DFT results

double perovskite Cs2NaFeCl6 (Fm-3m) / BEEF-vdW / magnetization M: 0.50 μB/atom
YbPO4 (I4_1/amd) / HSE06 hybrid DFT (remark: in its own antiferromagnetic order) / magnetization M: 0.00 μB/atom
La5Ge3 (P6_3/mcm) / PBE+D3 / magnetization M: 0.00 μB/atom
CoB (Pnma) / AM05 / magnetization M: 0.00 μB/atom
C15 TaV2 (Fd-3m) / r2SCAN+rVV10 / magnetization M: 0.00 μB/atom
Ti4O7 (P-1) / r2SCANh (remark: in its own antiferromagnetic order) / magnetization M: 0.00 μB/atom
Co2FeSi (Fm-3m) / r2SCAN+D4 / magnetization M: 1.50 μB/atom [experimental value: saturation moment per atom 1.48 μB (full Heusler)]
alpha-Sm (R-3m) / vdW-DF2 (remark: 4f moments left out) / magnetization M: 0.00 μB/atom
La3Si2 (P4/mbm) / BEEF-vdW / magnetization M: 0.00 μB/atom
Gd2O3 (Ia-3) / B3LYP / magnetization M: 0.00 μB/atom
AuCu3-type LuPt3 / rVV10 / magnetization M: 0.00 μB/atom
KV4O10 (Cmcm) / LAK / magnetization M: 0.07 μB/atom
monoclinic CuF2 (P2_1/c) / r2SCAN meta-GGA (remark: in its own antiferromagnetic order) / magnetization M: 0.00 μB/atom
rutile NiF2 / HSE06+D3 (remark: D3 may have made this false; in its own antiferromagnetic order) / magnetization M: 0.00 μB/atom
KFeO2 (Pbca) / optB88-vdW (remark: in its own antiferromagnetic order) / magnetization M: 0.00 μB/atom
alpha-MnSO4 / DFT-LDA (remark: in its own antiferromagnetic order) / magnetization M: 0.00 μB/atom
NaYbS2 (R-3m) / revPBE+D3 (remark: in its own antiferromagnetic order) / magnetization M: 0.00 μB/atom [experimental value: saturation moment per atom 0.4 μB (in a saturating field, in the basal plane, high-field magnetization)]
perovskite KCoF3 (Pm-3m) / vdW-DF2 (remark: in its own antiferromagnetic order) / magnetization M: 0.00 μB/atom
spinel CdCr2S4 (Fd-3m) / r2SCAN+rVV10 / magnetization M: 0.86 μB/atom [experimental value: saturation moment per atom 0.843 μB (spinel)]
pyrite FeS2 (Pa-3) / OFR2 / magnetization M: 0.00 μB/atom
Ba2GdNbO6 double perovskite (I4/m) / HSEsol / magnetization M: 0.70 μB/atom
rock salt TiN / HSE06+D3 / magnetization M: 0.00 μB/atom
C15 LaRu2 (Fd-3m) / vdW-DF2 / magnetization M: 0.00 μB/atom
B20 MnSi (P2_13) / r2SCANh / magnetization M: 1.15 μB/atom [experimental value: saturation moment per atom 0.2 μB (B20, spontaneous moment per Mn; helimagnetic in zero field)]